DFT results

Within r2SCAN, a (010)-oriented surface of Hg2CdSeTe2 (Cmc21, #36) (7.8 Å thick layer) is found to have a theoretical Eg^dir of 1.158 eV. Within LDA, the (001) surface of CsAuTe2Se (C2/c) (11.4 Å film) is found to have a theoretical Eg^dir of 0.957 eV. AuYO2 (P63/mmc, #194) was studied in LDA, where its theoretical Eg^dir equals 2.738 eV. Within r2SCAN, LiGeBiTe3 (P3m1) is found to have a theoretical Eg^dir of 1.181 eV. A (100)-oriented surface of ZnSeF (C2, #5) (6.8 Å thick layer) was studied in HSEsol, where its theoretical Eg^dir equals 2.897 eV. The (11-20) surface of CaZnAsH (R-3m) (4.1 Å film) was studied in HISS, where its theoretical Eg^dir equals 3.093 eV. A (010)-oriented surface of Ca2PF (Pmmn, #59) (4.2 Å thick layer) was studied in HSE12s, where its theoretical Eg^dir equals 0.850 eV. A (11-20)-oriented surface of Sr2SbBr (R-3m, #166) (9.5 Å thick layer) was studied in HSE06, where its theoretical Eg^dir equals 1.464 eV. Within HSEsol, a (110)-oriented surface of Cd2SPo (I-42d, #122) (4.4 Å thick layer) is found to have a theoretical Eg^dir of 2.605 eV. Within r2SCAN, a (100)-oriented surface of Ag3PTe4 (Pmn21, #31) (8.7 Å thick layer) is found to have a theoretical Eg^dir of 1.386 eV. Within TM, a (100)-oriented surface of ordered GaP0.4As0.4Sb0.2 (C2, #5) (17.9 Å thick layer) is found to have a theoretical Eg^dir of 1.138 eV. Within MS-B86bl, ReSeTe (P-1, #2) is found to have a theoretical Eg^dir of 1.026 eV. A (100)-oriented surface of Hf3Ca2O8 (C2/m, #12) (10.5 Å thick layer) was studied in OFR2, where its theoretical Eg^dir equals 3.710 eV. SnHf3Se8 (P2/m, #10) was studied in r²SCAN+rVV10, where its theoretical Eg^dir equals 0.469 eV. A two-dimensional structure of HfTe5 (Cm, #8) (N = 3 layers) was studied in N12-SX, where its theoretical Eg^dir equals 0.755 eV. Experimentally, bulk HfTe5 (Cmcm) has a band gap of 0.02 eV (single crystal, Arrhenius fit of resistance). Within r²SCAN+D3(BJ), AsSe2 (C2/m, #12) is found to have a theoretical Eg^dir of 1.242 eV. A (11-20)-oriented surface of AgK2Cs3Sb2 (R-3m, #166) (9.3 Å thick layer) was studied in HSE06, where its theoretical Eg^dir equals 0.626 eV. Within HISS, PbO (P212121, #19) is found to have a theoretical Eg^dir of 3.543 eV. Measurements on PbO (P4/nmm) find a smallest direct gap of 2.84 eV (300 K, optical absorption). Ba4PI5 (C2/m, #12) was studied in MGGAC, where its theoretical Eg^dir equals 2.347 eV. The (100) surface of Ba2CdAsBi (Cmc21) (7.1 Å film) was studied in TASK, where its theoretical Eg^dir equals 1.080 eV. Within HSE03, a (010)-oriented surface of NbScSr2O6 (P21/c, #14) (8.5 Å thick layer) is found to have a theoretical Eg^dir of 4.176 eV. Within HISS, a (100)-oriented surface of Zn2MgS2Te (Imm2, #44) (4.0 Å thick layer) is found to have a theoretical Eg^dir of 3.341 eV. A two-dimensional structure of TlF (Pbcm, #57) (N = 2 layers) was studied in HSE06@PBE, where its theoretical Eg^dir equals 4.154 eV. Within optPBE-vdW, a (11-20)-oriented surface of ordered Cd0.75Zn0.25S0.25Te0.75 (R3m, #160) (8.8 Å thick layer) is found to have a theoretical Eg^dir of 1.386 eV.